DFT results

YTi2Ir2 in I4/mmm was studied in hybrid DFT (HSE06), where its E_form equals -0.9 eV atom⁻¹.
In3GaAl2Sb5P in Cm was studied in MS0, where its volume equals 30 Å^3/atom.
Within DFT-PBEsol, Pt4CuZn3 in I4/mmm is found to have an incompressibility of 209 GPa.
HfTiSi4 in F222 (-2.4% biaxial strain in the (001) plane) was studied in DFT-PBEsol, where its volume equals 14 Å^3/atom.
Within SCAN, MgHf3C in Pm-3m is found to have a reflectivity R(λ = 589 nm) of 45.54 %, a refractive index n (λ = 589 nm) of 3.326, an optical extinction coefficient at a wavelength of 589 nm of 2.391, a refractive index n (λ = 193 nm) of 2.137 and an optical extinction coefficient at a wavelength of 193 nm of 1.589.
As measured, unstrained C7H4Br2O (P21/m) has a volume of 12.96 Å³/atom (123 K, diffraction). Within rVV10, C7H4Br2O in P21/m (-1.5% biaxial strain in the (010) plane) is found to have a volume of 12 Å^3/atom.
In2VCl5Br in I4mm was studied in hybrid DFT (HSE06), where its largest on-site spin moment equals 1.740 μ_B.
Pd3Ta2S8 in P-3m1 was studied in HSE06+D3(BJ), where its E_form equals -0.8 eV atom⁻¹.
Within AM05, YSe2 in P4/nmm is found to have a volume of 22 Å^3/atom.
Within hybrid DFT (HSE06), SrCaPb2Te4 in P2/m is found to have a calculated bandgap of 2.1 eV.
Within HISS, Mn2V3GaS8 in R-3m (remark: not the ground state) is found to have a largest on-site spin moment of 4.508 μ_B.
Sc2O2Se in Immm was studied in MACE-MPA-0 (machine-learned potential), where its Hill shear modulus equals 40.41 GPa, its VRH-averaged elastic modulus E equals 105.5 GPa, its isotropic Poisson ratio (VRH) equals 0.305, its longitudinal wave velocity of the polycrystalline aggregate equals 6.052 km s⁻¹, its aggregate shear-wave velocity VS equals 3.205 km s⁻¹ and its Debye temperature (elastic) equals 415.1 K.
Cs2CdSbH in P21/m was studied in DFT (r2SCAN), where its median optical transition energy equals 3.549 eV.
ordered Mg0.75Cd0.25F2 in Cmmm (+3% equibiaxial strain in (100)) was studied in DFT-PBEsol, where its wavenumber of the lowest-lying optical phonon at the Brillouin zone centre (negative if imaginary) equals 83.10 cm^-1, its mean clamped-ion dielectric constant equals 2.159 and its n_avg (long-wavelength limit, mean over directions) equals 1.469.
In the lab, unstrained Mg2Ge (Fm-3m) shows a band gap of 0.57 eV. Mg2Ge in Pnma (+1.6% equibiaxial strain in (001)) was studied in DFT (r2SCAN), where its calculated bandgap equals 0.0 eV.
Within DFT (r2SCAN), ordered In1.5Ga2.5C3 in Pm is found to have an E_form of 0.7 eV atom⁻¹.
Within hybrid DFT (HSE06), PtZrTiSe6 in Cm (using the HfZrTiSe6 cell parameters) is found to have a calculated bandgap of 1.0 eV.
MgSn5O6 in P4mm (-2% biaxial strain in the (001) plane) was studied in HSE06@PBE, where its calculated bandgap equals 0.6 eV.
CdZn4O5 in I4/mmm (+1% biaxial strain in the (001) plane) was studied in DFT (r2SCAN), where its E(ε) − E(0) equals 1.275 meV/atom and its ⟨σ∥⟩ (tension positive) equals 1.888 GPa.
Within DFT (r2SCAN), B20 CrGe in P213 is found to have a net magnetization of 1.0 Bohr magnetons per atom.
Within DFT-PBEsol, Cs2SiH6 in Fm-3m (remark: without LO-TO splitting) is found to have a highest-frequency Γ mode without LO–TO splitting of 1749 cm^-1.
Within PET-OMat-S (machine-learned potential), Nb2AlC MAX phase in P63/mmc is found to have a volume of 15 Å^3/atom.
Zr4Fe7Ge6 in Im-3m was studied in SOGGA11 (remark: doubtful), where its net magnetization equals 0.3 Bohr magnetons per atom.
ordered Hf1.5Zr0.5C in C2/m was studied in vdW-DF (remark: doubtful: it includes the strain energy of another functional's geometry), where its E_form equals -0.7 eV atom⁻¹.